At the PBEsol level, stannite-type Cu2MnSnS4 (-0.75% equibiaxial strain in (001)) shows an a of 5.375 Å, a c of 10.79 Å, a mass density of 4.572 g cm⁻³, a mean NN distance of 2.300 Å, a shortest Sn–neighbor distance in the first coordination shell of 2.456 Å and a d_max from Sn to its first coordination shell of 2.456 Å. Experimentally, unstrained Cu2MnSnS4 (I-42m) has a = 5.548, c = 10.844 Å (single crystal, 293 K, single-crystal X-ray diffraction). Experimentally, unstrained Cu2MnSnS4 (tetragonal, I-42m) has a density of 4.32 g/cm³ (X-ray density).
According to PBEsol, YLuAl2O6 (space group P-3m1) has an a of 3.397 Å, a c of 11.37 Å, a mass density of 6.045 g cm⁻³, a mean NN distance of 1.925 Å, a shortest O–neighbor distance in the first coordination shell of 1.814 Å and a d_max from O to its first coordination shell of 1.962 Å.
At the r2SCAN level, Sr2PdO3 (space group Immm, #71) (+1% [001] uniaxial strain) shows an a of 3.528 Å, a cell parameter along the b axis of 3.999 Å, a c of 12.95 Å, a mass density of 5.990 g cm⁻³, a mean NN distance of 2.191 Å and a shortest O–neighbor distance in the first coordination shell of 2.000 Å. Experiment gives Sr2PdO3 (orthorhombic Sr2CuO3 type, Immm) a = 3.978, b = 3.531, c = 12.824 Å (295 K, powder XRD, on the paper's own axes). Experiment gives unstrained Sr2PdO3 (Immm) a density of 6.06 g/cm³ (X-ray density, X-ray powder diffraction).
According to PBE, NaLaTi2O6 (space group Fm-3m) (at 12 GPa) has an a of 7.646 Å, a mass density of 5.255 g cm⁻³, a mean NN distance of 2.070 Å and an average of the 6 shortest interatomic distances from the Ti site of 1.911 Å.
At the PBE level, Ge2Si5C5 (space group Cm, #8) (pressure: 4.5 GPa) shows an a of 14.56 Å, a cell parameter along the b axis of 3.236 Å, a c of 6.607 Å, a mass density of 3.791 g cm⁻³, a mean NN distance of 1.875 Å and a shortest Ge–neighbor distance in the first coordination shell of 2.011 Å.
At the PBE level, Au (space group Fm-3m) shows an a of 4.155 Å, a mass density of 18.24 g cm⁻³ and a mean NN distance of 2.938 Å. In the lab, Au (Fm-3m) shows a = 4.08 Å (fcc) and a density of 19.32 g/cm³ (fcc, 273 K).
According to PBEsol, MgPb3 (space group Pm-3m, #221) has an a of 4.807 Å, a mass density of 9.656 g cm⁻³ and a mean NN distance of 3.399 Å.
According to PBEsol, MoReS2Te2 (space group Imm2, #44) has an a of 6.951 Å, a cell parameter along the b axis of 7.231 Å, a c of 10.19 Å, a mass density of 7.803 g cm⁻³, a mean NN distance of 2.483 Å and a shortest Mo–neighbor distance in the first coordination shell of 2.340 Å.
At the PBE level, chalcopyrite AgGaS2 (space group I-42d, #122) (-1% equibiaxial strain in (001)) shows an a of 5.714 Å, a c of 10.76 Å, a mass density of 4.569 g cm⁻³, a mean NN distance of 2.373 Å, a shortest Ag–neighbor distance in the first coordination shell of 2.551 Å and a d_max from Ag to its first coordination shell of 2.551 Å. Measurements on unstrained AgGaS2 (I-42d) find a density of 4.58 g/cm³. Measurements on unstrained AgGaS2 (chalcopyrite, I-42d) find a = 5.755, c = 10.28 Å (298 K).
According to PBE, Na5LiSe3 (space group P-62m, #189) (pressure: 2 GPa) has an a of 7.785 Å, a c of 4.117 Å, a mass density of 2.757 g cm⁻³, a mean NN distance of 2.679 Å and a Na-site bond distance averaged over the first neighbor shell of 2.991 Å.
At the PBE level, wurtzite AlN (pressure: 3 GPa) shows an a of 3.116 Å, a c of 4.990 Å, a mass density of 3.245 g cm⁻³, a mean NN distance of 1.893 Å and an average of the 4 shortest interatomic distances from the Al site of 1.896 Å. Measurements on AlN (hexagonal, P63mc) at ambient pressure find a density of 3.2 g/cm³. Measurements on AlN (wurtzite, P63mc) at ambient pressure find a = 3.112 Å (300 K).
At the PBEsol level, ordered Ba0.5Sr0.5PtAs (space group P-3m1, #164) (-3% [11-20] uniaxial strain) shows an a of 4.293 Å, a c of 9.306 Å, a mass density of 8.764 g cm⁻³, a mean NN distance of 2.741 Å, a shortest Pt–neighbor distance in the first coordination shell of 2.444 Å and a d_max from Pt to its first coordination shell of 2.464 Å.
At the PBEsol level, Li4HgGeO4 (space group C2/m, #12) (pressure: 12 GPa) shows an a of 12.38 Å, a cell parameter along the b axis of 2.797 Å, a c of 5.581 Å, a mass density of 6.439 g cm⁻³, a mean NN distance of 1.876 Å and a shortest Hg–neighbor distance in the first coordination shell of 1.983 Å.
At the PBEsol level, MnZn3 (space group P4/mmm, #123) (-0.8% equibiaxial strain in (001)) shows an a of 3.767 Å, a c of 3.634 Å, a mass density of 8.088 g cm⁻³, a mean NN distance of 2.617 Å, a shortest Mn–neighbor distance in the first coordination shell of 2.617 Å and a d_max from Mn to its first coordination shell of 2.663 Å.
At the PBE+D3(BJ) level, CdHgI4 (space group P-4m2) (-1.5% biaxial strain in the (001) plane) shows an a of 4.334 Å, a c of 12.73 Å, a mass density of 5.698 g cm⁻³, a mean NN distance of 2.821 Å, a shortest Hg–neighbor distance in the first coordination shell of 2.831 Å and a d_max from Hg to its first coordination shell of 2.831 Å.
At the PBEsol level, EuMnCoAs2 (space group I-4m2, #119) shows an a of 3.930 Å, a c of 10.53 Å, a mass density of 8.492 g cm⁻³, a mean NN distance of 2.462 Å, a shortest Eu–neighbor distance in the first coordination shell of 3.132 Å and a d_max from Eu to its first coordination shell of 3.284 Å.